Computed values

WSSe (P-6m2, hexagonal), (0001) biaxial strain, ε = -1% | LDA (remark: doubtful) | effective mass of electrons: 0.43 m0
ZnAl4As4S (R3m, rhombohedral) | LDA | effective mass of electrons: 0.15 m0
C18H16N2O4 (P-1), at 4.5 GPa | PBEsol+D3(BJ) | effective mass of electrons: 2.37 m0
In6WO12 (R-3, rhombohedral), under uniaxial strain of +1.2% in the [0001] direction | PBEsol | effective mass of electrons: 0.24 m0
Cd6ZnS2Se5 (R3m), -3.6% biaxial strain in the (0001) plane | PBEsol | effective mass of electrons: 0.06 m0
ordered Cd0.25Zn0.75S0.75Se0.25 (P3m1, trigonal) | WC | effective mass of electrons: 0.13 m0
Al6Te2Se3S (P3m1, trigonal), (0001) biaxial strain, ε = +1% | r2SCAN+D3(BJ) | effective mass of electrons: 0.43 m0
HgPb4SSe4 (I4/m, tetragonal) | HLE17 | effective mass of electrons: 0.23 m0
C5FeO5 (C2/c, monoclinic), (100) biaxial strain, ε = -2.4% | r2SCAN+D3(BJ) | effective mass of electrons: 3.66 m0
Bi2O2Se (I4/mmm) | PBEsol+D3(BJ) | effective mass of electrons: 0.16 m0 [experimental value: electron mass 0.13 m_e (in the basal plane, Shubnikov-de Haas oscillations)]
C2Br6Se (P21/m, monoclinic), at p = 3 GPa | r2SCAN+D3(BJ) (remark: doubtful) | effective mass of electrons: 1.04 m0
InSiTe3, sheet | PBEsol | effective mass of electrons: 0.30 m0
ordered Sn0.75Ge0.25O2 (Pmmm, orthorhombic), (010) biaxial strain, ε = +0.5% | LDA | effective mass of electrons: 0.15 m0
Sr3N2 (C2/m, monoclinic) | PBEsol | effective mass of electrons: 0.23 m0
Ag2ZnSiSeTe3 (Cm, monoclinic) | r2SCAN | effective mass of electrons: 0.10 m0
Mg2SiS4 (P-3m1, trigonal), uniaxial ε_[11-20] = +2%, ε⊥ = 0 | PBEsol | effective mass of electrons: 0.31 m0
La2GeBr2 (P-3m1, trigonal) | PBEsol+D3(BJ) | effective mass of electrons: 0.27 m0
PbHgSSe (P3m1) | MS-B86bl | effective mass of electrons: 0.16 m0
gamma-glycine (C2H5NO2), at p = 4 GPa | rVV10 | effective mass of electrons: 2.15 m0
ZrO2 (P42/nmc, tetragonal) | TASK | effective mass of electrons: 0.86 m0
CuCd2GaS4 (I-42m, tetragonal), under uniaxial strain of -1% in the [001] direction | PBEsol | effective mass of electrons: 0.10 m0
C16H20Te2 (P-1, triclinic) | r2SCAN+rVV10 (remark: doubtful) | effective mass of electrons: 1.95 m0
C10H10Br2N2 (P-1, triclinic) | HSE06+D3(BJ) | effective mass of electrons: 1.97 m0
ordered W0.75Mo0.25Se1.5Te0.5 (Pmm2, orthorhombic), sheared by +4.5% between the [010] and [001] axes | r2SCAN+D3(BJ) | effective mass of electrons: 0.59 m0
Bi2InS4Cl (C2/m, monoclinic) | LAK | effective mass of electrons: 0.33 m0
In3Al3As4Sb2 (Cm, monoclinic) | r2SCAN | effective mass of electrons: 0.07 m0
AlN (Fm-3m), -1% uniaxial strain along [110] | LDA (remark: doubtful) | effective mass of electrons: 0.41 m0
ordered Sc0.5Ga0.5N (P3m1, trigonal), at p = 3 GPa | mBJ | effective mass of electrons: 0.29 m0
C8H2Cl4O4 (C2/m, monoclinic) | vdW-DF-cx (remark: doubtful) | effective mass of electrons: 2.26 m0
Pb7SSe4Te2 (R-3m, rhombohedral) | PBEsol (remark: doubtful) | effective mass of electrons: 0.11 m0
Al4N3P (Cm, monoclinic) | r2SCAN | effective mass of electrons: 0.29 m0
LiMgFeO3 (Imm2, orthorhombic), under uniaxial strain of -0.75% in the [001] direction | r2SCAN | effective mass of electrons: 3.17 m0